{"compound": "YCuAg", "space_group": "Cmcm", "method": "r2SCAN", "calculated E_gap [eV]": 0.00}
{"compound": "monoclinic Ag2CO3", "system": "+1.5% biaxial strain in (010), no Poisson relaxation", "method": "HSE06", "calculated E_gap [eV]": 2.13, "lab value": "unstrained Ag2CO3 (monoclinic, P21/m): band gap 2.5 eV"}
{"compound": "monoclinic Hf2H4SeS3", "space_group": "Cm, No. 8", "method": "r2SCAN+D3(BJ)", "calculated E_gap [eV]": 1.26}
{"compound": "monoclinic ordered Cs0.5Rb0.25K0.25Cl", "space_group": "P2/m, No. 10", "method": "optPBE-vdW", "calculated E_gap [eV]": 4.83}
{"compound": "trigonal ordered Cd0.75Hg0.25S0.5Te0.5", "space_group": "P3m1, No. 156", "system": "ε_[0001] = +1%, uniaxial", "method": "HSEsol", "calculated E_gap [eV]": 0.41}
{"compound": "tetragonal GaBP2", "space_group": "P-4m2, No. 115", "system": "ε_[100] = -0.8%, uniaxial", "method": "HSE06", "calculated E_gap [eV]": 1.09}
{"compound": "CaMg2N2", "space_group": "P-3m1", "system": "-1.5% uniaxial strain along [0001]", "method": "LDA", "calculated E_gap [eV]": 2.23, "lab value": "unstrained CaMg2N2 (trigonal P-3m1): band gap 3.2 eV (powder, 300 K, diffuse reflectance)"}
{"compound": "ZrWNb2", "space_group": "Fm-3m", "method": "MS0", "calculated E_gap [eV]": 0.00}
{"compound": "trigonal MgZn2SeTe2", "space_group": "P3m1, No. 156", "method": "PBEsol", "calculated E_gap [eV]": 0.51}
{"compound": "monoclinic GaAlBiSb", "space_group": "Cc, No. 9", "system": "shear strain of +3% between the [001] and [010] directions", "method": "HISS", "calculated E_gap [eV]": 0.80}
{"compound": "rhombohedral ordered AgIn1.5Al1.5", "space_group": "R32, No. 155", "method": "HSE06", "remark": "doubtful: it relaxed to a cell whose proportions differ from the given one's by over 8%", "calculated E_gap [eV]": 0.00}
{"compound": "orthorhombic HgBe3S2Se2", "space_group": "Pmm2, No. 25", "method": "r2SCAN", "calculated E_gap [eV]": 1.84}
{"compound": "cubic Ba2ZnTeO6", "space_group": "Fm-3m, No. 225", "method": "HSE06@PBE", "calculated E_gap [eV]": 2.45, "lab value": "Ba2ZnTeO6 (12-layer polytype, R-3m): band gap 3.52 eV (powder, UV-visible absorption)"}
{"compound": "MgNi2Al", "space_group": "P4/mmm", "system": "+1.5% uniaxial strain along [110]", "method": "HSE06", "calculated E_gap [eV]": 0.00}
{"compound": "LiAgSr2As2", "space_group": "P-4m2", "method": "PBE0", "calculated E_gap [eV]": 1.35}
{"compound": "rhombohedral Ba2CaV2O8", "space_group": "R-3m, No. 166", "system": "same cell size and shape as Ba2SrV2O8", "method": "HSE06", "calculated E_gap [eV]": 5.46}
{"compound": "trigonal KBaBiI6", "space_group": "P312, No. 149", "method": "HSE06", "calculated E_gap [eV]": 3.75}
{"compound": "L12 Fe3Ga", "space_group": "Pm-3m, No. 221", "system": "+2% biaxial strain in (001), no Poisson relaxation", "method": "HSE03", "calculated E_gap [eV]": 0.00}
{"compound": "monoclinic ordered Hf0.5Zr0.5S1.5Te0.5", "space_group": "Cm, No. 8", "system": "+1.5% (100) biaxial strain", "method": "vdW-DF2", "calculated E_gap [eV]": 0.38}
{"compound": "tetragonal AgCd2AlS4", "space_group": "I-42m, No. 121", "method": "HSE06", "calculated E_gap [eV]": 2.48}
{"compound": "orthorhombic Sc4AgAl3", "space_group": "Pmmm, No. 47", "method": "TPSS", "calculated E_gap [eV]": 0.00}
{"compound": "GeSn9", "space_group": "R3m", "method": "TPSS", "calculated E_gap [eV]": 0.00}
{"compound": "orthorhombic ordered WIn0.5Ga0.5O4", "space_group": "Imm2, No. 44", "system": "external pressure of 1.5 GPa", "method": "r2SCAN", "calculated E_gap [eV]": 0.00}
{"compound": "rhombohedral ordered Mg0.4Zn0.6S0.8Te0.2", "space_group": "R3m, No. 160", "method": "HSE06", "calculated E_gap [eV]": 1.15}